r2SCAN+U run on As1 F24 K8 Na4 Sb1 Sc2 (P4/mmm), nonmagnetic calculation finished: D_calc = 3.05 g cm⁻³
the study of doping limits (r2SCAN, against HSE06's band edges) run on Ga1 In1 O5 Sn1 (Pnma) finished: p-type doping limit above the VBM = 2.57 eV, n-type pinning energy below the CBM = -0.48 eV
r²SCAN run on Bi7 Mn1 O32 V8 (P1) finished: D_calc = 6.33 g cm⁻³, energy relative to competing phases = 31 meV/atom, cohesive energy = 5.19 eV/atom
r2SCAN+rVV10 run on Ba2MgCl6 (P21/c) finished: incompressibility = 27 GPa
r2SCAN+U, scaled to measurement run on MgCl₂·H₂O (Pnma) finished: r2SCAN+U-derived photon energy of Mn(II) emission = 1.83 eV
r²SCAN run on Cu2 Mg1 Pb1 Se4 (I4̄) finished: formation energy = -0.55 eV/atom
r²SCAN run on C7 Pd1 Si4 V20 (Cmm2) finished: mean atomic volume = 11.1 A^3/atom
r2SCAN+rVV10 run on scheelite-type potassium perrhenate finished: incompressibility = 30 GPa [experiment: bulk modulus 18 GPa]
r²SCAN run on Na1 Sr5 Tl6 (Immm) finished: shear elastic modulus = 17 GPa, Young modulus = 43 GPa
RPBE run on NiCdBi (F-43m), (111) surface (remark: relaxed again to a volume 9% larger than its try's) finished: CO adsorption energy using the revised PBE functional of Hammer, Hansen and Nørskov = -1.17 eV, COOH adsorption energy using the revised PBE functional of Hammer, Hansen and Nørskov = -0.55 eV, DFT-RPBE adsorption energy of CO relative to that of COOH = -0.62 eV
r²SCAN run on Fe3 Pd8 (C2/m), point defect Va_Fe×, Fe-rich finished: formation energy E_f = 1.86 eV
r²SCAN run on Ba3 Li1 O9 Ru2 (Cmcm), (001) facet finished: work function = 4.11 eV
r2SCAN, against HSE06's band edges run on As4 Mg1 Si2 Zn1 (I4̄), point defect In_Si finished: E_A − E_V = 0.03 eV, min(E_T − E_V, E_C − E_T) for the deepest defect level = 0.03 eV
r²SCAN run on SnGeS4 (I-4) finished: incompressibility = 19 GPa
r²SCAN run on Pm3Au5 (Cmcm) finished: mean atomic volume = 23.4 A^3/atom
r2SCAN+rVV10 run on Rh3 Sn5 Y2 (Cmc2₁) finished: mean atomic volume = 20.8 A^3/atom [experiment: volume 20.57 Å³/atom (diffraction)]
GGA-PBEsol run on Ge1 Hf1 Mo1 (Pnma) finished: incompressibility = 191 GPa
r2SCAN+rVV10 run on Ga1 Mo1 O2 (P2/c) finished: formation energy = -1.50 eV/atom
r²SCAN run on Bi16MnTi15O56 (P-1) finished: formation energy = -2.35 eV/atom
r2SCAN+U run on ZnMnGeO4 (Pnma) finished: maximum atomic magnetic moment μ_max = 4.24 μ_B, μ_0M_s = 0.00 T, ferromagnetic stabilization energy relative to the lowest competing magnetic order = -15 meV per magnetic atom
r2SCAN+rVV10 run on B1 Ho1 (Cmcm) finished: formation energy = -0.49 eV/atom
r²SCAN run on Au3 Bi1 Sr2 (Fmmm) finished: net spin moment = 0.00 μB per atom
r2SCAN+rVV10 run on Bi4 Hg3 Sb2 (P1̄), (010) facet (remark: perhaps lowered by a distortion) finished: surface energy σ = 0.40 J/m^2
r²SCAN run on NiAsO3 (P1), interstitial Cu (remark: may include the filling of a band) finished: E_b of one added Cu atom = -2.57 eV
r²SCAN run on ZrCu2Al5 (I4/mmm), (101) surface finished: work function = 4.39 eV
r²SCAN run on Co3 Ge2 Si1 (P1) finished: formation energy = -0.15 eV/atom
the study of adsorption in HSE06 (starting from r2SCAN+rVV10's structures) run on BiZr2NbO8 (P-1), (001) surface, slab: large finished: CO adsorption energy (HSE06) = -0.12 eV
r²SCAN run on Al1 Au1 Ca1 (Pnma), point defect Va_Al×, Al-rich finished: formation energy E_f = 1.36 eV
r²SCAN run on As1 Be1 Cs1 O4 (Pna2₁) finished: formation energy = -2.10 eV/atom
r²SCAN run on Ga2 Pd2 Sr1 (P4/nmm) finished: shear elastic modulus = 21 GPa, Young modulus = 58 GPa
r²SCAN run on O2 Pb1 Zr2 (I4/mmm), point defect Heᵢ finished: total magnetic moment of the cell with one extra He atom relative to the pristine cell = 0.00 μ_B
r2SCAN+rVV10 run on hcp cadmium, (101̄0) facet finished: work function = 4.11 eV [experiment: Cd (P63/mmc): work function 4 eV (photoelectric)]